Relaxed structures from a DFT study of Pb on Ti's site in SrTiO3 (Pm-3m)

They can include metastable forms and reference structures, such as a clean host or a free molecule. Learned potentials proposed many of the starting structures, and made any amorphous part.

A periodic cell (O36PbSr12Ti11, charge +1, net moment 1 μB), relaxed in HSE06 with forces of up to 0.18 eV/Å left:
60
Lattice="3.9067 7.8133 3.9067 3.9067 3.9067 -7.8133 -3.9067 7.8133 -3.9067" pbc="T T T"
Pb 1.949 13.673 -9.766
O 1.747 11.608 -9.579
O 1.903 5.973 -7.815
Sr -0.017 7.841 -7.809
O 1.986 9.603 -7.809
Sr 3.911 11.682 -7.793
Sr 3.89 19.501 -7.817
Sr -0.027 11.661 -7.742
O 1.921 13.889 -7.699
O 3.764 6.064 -6.071
O 2.067 11.728 -5.975
O 2.061 3.911 -5.932
Ti 1.948 9.71 -5.882
O 3.917 9.668 -5.853
Ti -1.94 9.798 -5.884
O 0.01 9.886 -5.917
O 3.899 17.427 -5.858
Ti 5.844 9.808 -5.844
O 5.765 11.726 -5.757
O 0.003 13.547 -5.81
Ti 1.95 13.64 -5.805
O 3.948 13.775 -5.776
Ti 1.902 5.81 -5.747
O 1.806 7.838 -5.709
O 1.854 15.637 -5.698
O -1.872 9.55 -4.022
O 1.918 2.072 -3.903
O 1.979 5.749 -3.905
O -1.936 5.968 -3.915
Sr 0.022 7.794 -3.912
Sr 3.896 7.866 -3.868
O 5.872 9.673 -3.903
O 1.967 9.886 -3.912
Sr 0.047 11.738 -3.947
Sr 3.894 11.701 -3.913
O 1.949 13.532 -3.897
O 2.118 7.79 -2.079
O -1.762 11.835 -2.135
O 2.062 15.608 -2.119
Ti -1.935 5.825 -1.957
O 0.008 5.963 -1.96
Ti 1.997 9.815 -2.009
O 3.923 9.866 -1.971
O 3.92 13.57 -1.992
Ti 1.912 13.724 -1.951
Ti 1.98 5.915 -1.896
O 0.124 9.552 -1.91
Ti 5.885 9.726 -1.948
O 0.018 13.818 -1.946
O 1.862 3.901 -1.847
O 1.864 11.706 -1.842
Sr 0.011 3.984 -0.057
O 1.933 6.016 -0.007
Sr 3.933 7.822 -0.004
O 2 9.644 0.008
Sr 3.91 11.717 -0.014
Sr 0.021 11.761 0.01
Ti 1.972 9.762 1.833
O 2.068 11.713 1.817
O 3.884 9.673 2.026

A periodic cell (O36PbSr12Ti11, charge +2), relaxed in HSE06 with forces of up to 0.12 eV/Å left:
60
Lattice="3.9067 7.8133 3.9067 3.9067 3.9067 -7.8133 -3.9067 7.8133 -3.9067" pbc="T T T"
O 0.666 12.279 -9.692
O 1.968 9.824 -7.88
O 1.979 5.928 -7.82
Sr -0.017 7.827 -7.79
Sr 3.978 11.677 -7.69
O 2.061 13.826 -7.734
Sr 3.955 15.681 -7.73
Sr -0.115 11.673 -7.562
Ti 1.823 5.818 -5.879
O 3.945 9.704 -5.889
Ti -1.998 9.784 -5.866
O 0.058 9.773 -5.865
Ti 5.836 9.782 -5.873
O 2.059 11.707 -5.903
O 0.043 13.556 -5.851
Ti 5.838 13.607 -5.852
O 3.934 17.453 -5.871
O 3.867 5.771 -5.804
O 2.022 7.758 -5.835
Ti 1.958 9.8 -5.833
O 5.778 11.729 -5.777
Ti 1.956 13.718 -5.809
O 3.961 13.789 -5.82
O 1.892 15.628 -5.735
Sr 0.113 7.767 -4.03
O -1.906 9.522 -3.988
Sr 0.069 11.82 -3.988
O 1.977 2.044 -3.91
Sr 0.052 3.874 -3.919
O 1.897 5.759 -3.898
O -1.964 6.044 -3.868
Sr 3.926 7.838 -3.873
O 5.889 9.655 -3.927
O 2.011 9.826 -3.923
Sr 3.887 11.714 -3.901
O 1.982 13.555 -3.896
O -1.828 11.821 -2.191
O 2.224 7.77 -2.057
O 5.886 11.698 -2.059
O 2.037 15.587 -2.106
O -1.782 3.923 -2.033
Ti 1.948 5.962 -1.952
O 0.205 9.243 -1.957
Pb -1.707 9.817 -1.963
O 3.933 9.846 -1.952
Ti 5.925 9.788 -1.952
O 3.894 13.581 -1.951
O 0.016 13.772 -1.974
Ti -1.922 5.689 -1.95
O -0.034 6.104 -1.943
Ti 2.06 9.805 -1.935
O 1.815 11.676 -1.852
Ti 1.89 13.737 -1.947
O 1.881 3.876 -1.838
Sr -0.008 3.927 -0.008
O 1.959 6.005 -0.019
Sr 3.928 7.841 -0.027
O 1.996 9.694 0.022
O 3.929 9.679 1.95
Sr 3.817 7.777 3.75

A periodic cell (O36PbSr12Ti11, charge +2), relaxed in DD-RSH-CAM:
60
Lattice="3.9067 7.8133 3.9067 3.9067 3.9067 -7.8133 -3.9067 7.8133 -3.9067" pbc="T T T"
O 0.637 12.343 -9.702
O 1.972 9.827 -7.885
O 1.96 5.898 -7.82
Sr -0.03 7.822 -7.788
Sr 3.989 11.67 -7.697
O 2.055 13.799 -7.731
Sr 3.949 15.682 -7.733
Sr -0.107 11.665 -7.57
Ti 1.812 5.821 -5.878
O 3.946 9.716 -5.891
Ti -1.994 9.777 -5.871
O 0.06 9.768 -5.875
Ti 5.839 9.791 -5.876
O 2.051 11.703 -5.888
O 0.046 13.564 -5.851
O 3.944 17.465 -5.871
O 3.847 5.82 -5.822
O 2.006 7.756 -5.848
Ti 1.96 9.797 -5.831
O 5.798 11.729 -5.801
Ti 5.843 13.605 -5.85
Ti 1.966 13.713 -5.813
O 3.961 13.762 -5.829
O 1.915 15.623 -5.755
Sr 0.114 7.776 -4.02
O -1.898 9.56 -3.99
Sr 0.067 11.829 -3.991
O 1.978 2.022 -3.91
Sr 0.053 3.869 -3.92
O 1.901 5.778 -3.901
O -1.964 6.012 -3.859
Sr 3.922 7.849 -3.86
O 5.891 9.685 -3.925
O 2.018 9.807 -3.925
Sr 3.885 11.712 -3.902
O 1.978 13.575 -3.896
O -1.829 11.835 -2.151
O 2.023 15.586 -2.082
O -1.803 3.907 -2.012
Ti 1.957 5.955 -1.956
O 2.208 7.766 -2.037
O 0.2 9.287 -1.951
Pb -1.72 9.836 -1.963
O 3.94 9.824 -1.951
Ti 5.926 9.794 -1.955
O 5.867 11.702 -2.032
O 0.021 13.76 -1.97
O 1.893 3.874 -1.866
Ti -1.919 5.663 -1.947
O -0.034 6.069 -1.946
Ti 2.062 9.798 -1.929
O 1.839 11.671 -1.869
O 3.885 13.595 -1.949
Ti 1.893 13.729 -1.949
Sr 0.003 3.927 -0.008
O 1.963 5.982 -0.022
Sr 3.935 7.835 -0.031
O 2.005 9.699 0.021
O 3.931 9.684 1.956
Sr 3.823 7.768 3.75

A periodic cell (O36PbSr12Ti11), relaxed in DD-RSH-CAM:
60
Lattice="3.9067 7.8133 3.9067 3.9067 3.9067 -7.8133 -3.9067 7.8133 -3.9067" pbc="T T T"
O 1.755 11.605 -9.614
O 1.95 5.948 -7.823
Sr 0.011 7.804 -7.807
O 1.961 9.627 -7.815
Sr -0.037 11.696 -7.767
O 1.964 13.863 -7.702
O 2.052 11.729 -5.955
O 2.055 3.923 -5.946
Ti 1.918 5.836 -5.855
O 3.797 6.067 -5.851
Ti 1.949 9.743 -5.852
O 3.919 9.676 -5.88
Ti -1.953 9.799 -5.896
O 0.007 9.891 -5.883
O 3.888 17.432 -5.872
O 1.807 7.837 -5.766
O 5.761 11.737 -5.767
O -0.008 13.549 -5.843
Ti 1.974 13.66 -5.818
O 3.912 13.773 -5.838
O 1.841 15.645 -5.718
O -1.963 9.576 -4.022
O 1.957 2.072 -3.919
Sr 0.011 3.916 -3.909
O 1.917 5.771 -3.901
O -1.95 5.938 -3.916
Sr 0.041 7.783 -3.934
Sr 3.883 7.855 -3.871
O 5.861 9.69 -3.91
O 1.995 9.855 -3.926
Sr 3.909 11.722 -3.896
Sr 7.783 11.697 -3.93
Sr 0.057 11.754 -3.946
O 1.952 13.554 -3.901
O 2.104 7.785 -2.058
O -1.757 11.839 -2.12
O 2.069 15.606 -2.101
O 0.117 9.556 -1.972
Ti 5.889 9.733 -1.956
Pb -1.948 9.768 -1.954
O 3.919 9.867 -1.954
O 3.898 13.572 -1.961
O 1.856 3.893 -1.864
Ti -1.93 5.832 -1.931
Ti 1.98 5.9 -1.946
O -0.012 5.951 -1.94
Ti 1.999 9.806 -1.939
O 1.854 11.701 -1.874
Ti 1.94 13.723 -1.941
O 0.016 13.824 -1.948
Sr -0.023 3.937 -0.028
O 1.948 6.001 -0.01
Sr 0.038 7.795 0.039
Sr 3.912 7.835 0.001
O 1.963 9.679 -0.001
Sr 0.045 11.75 0.033
Ti 1.95 5.894 1.946
O 3.902 9.669 1.927
O 2.054 11.705 1.852
Ti 1.965 9.77 1.962

A periodic cell (O36PbSr12Ti11, charge -1, net moment 1 μB), relaxed in DD-RSH-CAM:
60
Lattice="3.9067 7.8133 3.9067 3.9067 3.9067 -7.8133 -3.9067 7.8133 -3.9067" pbc="T T T"
O -0.03 9.841 -9.698
Pb 1.968 13.64 -9.736
Sr 3.897 7.809 -7.805
O 2.03 9.907 -7.849
Sr -0.055 11.632 -7.77
Sr 3.93 15.656 -7.734
O 1.574 13.557 -7.605
O 3.716 5.729 -6.144
O 2.028 7.848 -5.987
O -0.006 9.672 -6.009
O 3.854 13.566 -6.028
Ti 1.921 5.823 -5.852
Ti -1.937 9.728 -5.865
Ti 5.864 9.778 -5.851
O 2.037 15.644 -5.934
O -0.032 6.034 -5.77
Ti 1.968 9.753 -5.83
O 3.858 9.961 -5.807
Ti 1.964 13.643 -5.809
Ti 5.87 13.668 -5.829
O 5.717 15.583 -5.764
O -2.069 7.841 -5.738
O 5.602 7.986 -5.683
O 1.81 11.725 -5.7
O -1.817 10.053 -4.074
O 5.636 13.574 -3.95
Sr 0.01 3.873 -3.884
O 2.035 6.003 -3.924
Sr 0.073 7.771 -3.949
O 1.888 9.64 -3.936
O 5.924 9.928 -3.893
Sr 0.059 11.748 -3.902
Sr 3.916 11.689 -3.909
O 2.021 13.795 -3.881
Sr 3.904 15.605 -3.887
Sr 3.874 7.817 -3.836
O -1.839 7.6 -2.314
O 2.042 3.954 -2.139
O 2.177 11.753 -2.109
O -0.017 5.684 -2.025
O 3.923 9.639 -2.047
O -0.025 13.575 -2.032
Ti -1.917 5.813 -1.933
Ti 1.977 5.819 -1.934
O 1.789 7.836 -1.873
Ti 1.995 9.741 -1.909
Ti 5.866 9.744 -1.949
Ti 1.983 13.605 -1.922
O -0.033 2.046 -1.847
O 0.198 10.115 -1.849
O 5.688 11.734 -1.834
O 3.824 5.989 -1.734
O 1.806 5.78 0.007
Sr 3.934 7.808 0.036
O 5.754 9.692 -0.018
O 2.093 9.851 -0.003
O 1.857 13.436 -0.049
Sr -0.013 15.556 -0.03
Sr 0.076 7.737 0.063
O 2.033 7.837 1.847

A periodic cell (O36PbSr12Ti11, charge -2), relaxed in DD-RSH-CAM:
60
Lattice="3.9067 7.8133 3.9067 3.9067 3.9067 -7.8133 -3.9067 7.8133 -3.9067" pbc="T T T"
O -0.041 9.819 -9.685
Pb 2.061 13.526 -9.638
O 2.028 9.98 -7.869
Sr 3.929 7.781 -7.786
Sr -0.075 11.628 -7.77
Sr 3.883 15.654 -7.715
O 1.362 13.675 -7.475
O 3.719 5.748 -6.157
O 3.836 13.55 -6.08
O 2.038 7.862 -6.023
O -0.006 9.668 -6.011
Ti 1.948 5.825 -5.862
Ti 1.967 9.768 -5.852
O 2.056 15.65 -5.864
Ti -1.942 9.725 -5.826
O 3.854 9.956 -5.799
Ti 1.928 13.658 -5.799
Ti 5.855 13.677 -5.841
O -0.015 6.087 -5.741
O -2.077 7.843 -5.721
O 5.604 7.971 -5.702
O 1.797 11.73 -5.703
O 5.691 15.554 -5.734
O -1.814 10.055 -4.065
Sr 0.089 7.792 -3.969
O 1.907 9.629 -3.96
Sr 3.946 11.682 -3.952
Sr 7.768 11.665 -3.951
O 5.612 13.557 -3.951
Sr 0.02 3.872 -3.888
O 2.06 6.015 -3.916
Sr 3.866 7.852 -3.877
O 5.931 9.902 -3.89
Sr 0.034 11.758 -3.915
O 2.039 13.799 -3.856
Sr 3.896 15.604 -3.878
O -1.927 7.466 -2.565
O 2.339 11.76 -2.157
O 2.052 3.969 -2.127
O 3.949 9.611 -2.051
O -0.024 5.67 -2.029
Ti -1.924 5.805 -1.975
O -0.018 13.558 -2.041
Ti 1.97 5.839 -1.927
O 1.724 7.854 -1.878
Ti 5.859 9.734 -1.928
Ti 2 9.776 -1.925
O 0.321 10.331 -1.92
Ti 2.023 13.569 -1.926
O -0.038 2.048 -1.835
O 5.697 11.741 -1.835
O 3.776 6.016 -1.601
O 1.857 13.267 -0.083
O 1.758 5.778 0.023
O 5.748 9.719 -0.004
O 2.109 9.846 -0.001
Sr 0.12 7.694 0.102
Sr 3.949 7.831 0.072
O 2.031 7.831 1.855
Ti 1.977 5.828 1.963

A periodic cell (O36PbSr12Ti11, charge +1, net moment 1 μB), relaxed in DD-RSH-CAM with forces of up to 0.19 eV/Å left:
60
Lattice="3.9067 7.8133 3.9067 3.9067 3.9067 -7.8133 -3.9067 7.8133 -3.9067" pbc="T T T"
Pb 1.937 13.675 -9.773
O 1.791 11.602 -9.608
O 1.899 5.956 -7.813
Sr -0.031 7.851 -7.81
O 1.989 9.62 -7.806
Sr 3.904 11.68 -7.795
Sr -0.013 11.653 -7.742
O 1.914 13.847 -7.698
O 3.753 6.016 -6.081
O 2.032 3.916 -5.913
Ti 1.948 9.707 -5.885
O 3.919 9.702 -5.85
Ti -1.948 9.799 -5.879
O 0.01 9.863 -5.918
O 2.039 11.731 -5.949
O 3.896 17.454 -5.857
Ti 5.85 9.815 -5.838
O 5.795 11.735 -5.781
O 0.004 13.575 -5.802
Ti 1.96 13.643 -5.804
O 3.955 13.751 -5.786
Ti 1.906 5.815 -5.723
O 1.831 7.837 -5.718
O 1.878 15.642 -5.727
O -1.869 9.589 -4.022
O 1.921 2.045 -3.906
O 1.985 5.764 -3.898
O -1.943 5.943 -3.914
Sr 0.018 7.802 -3.911
Sr 3.902 7.864 -3.859
O 5.879 9.699 -3.905
O 1.966 9.867 -3.91
Sr 0.041 11.748 -3.942
Sr 3.885 11.693 -3.918
O 1.953 13.56 -3.894
O 2.089 7.784 -2.065
O -1.802 11.841 -2.106
O 2.041 15.606 -2.091
Ti -1.937 5.816 -1.957
O 0.008 5.933 -1.96
Ti 1.987 9.807 -2.012
O 3.918 9.833 -1.978
O 3.93 13.599 -1.986
Ti 1.928 13.717 -1.956
O 1.885 3.898 -1.864
Ti 1.981 5.912 -1.894
O 0.118 9.6 -1.908
Ti 5.876 9.74 -1.949
O 1.892 11.702 -1.864
O 0.026 13.789 -1.95
Sr 0.017 3.991 -0.048
O 1.929 5.993 -0.009
Sr 3.94 7.818 -0.011
O 2.003 9.664 0
Sr 3.911 11.717 -0.01
Sr 0.012 11.765 0.01
Sr -0.008 15.584 -0.008
Ti 1.97 9.762 1.81
O 2.042 11.705 1.835
O 3.881 9.697 2.024
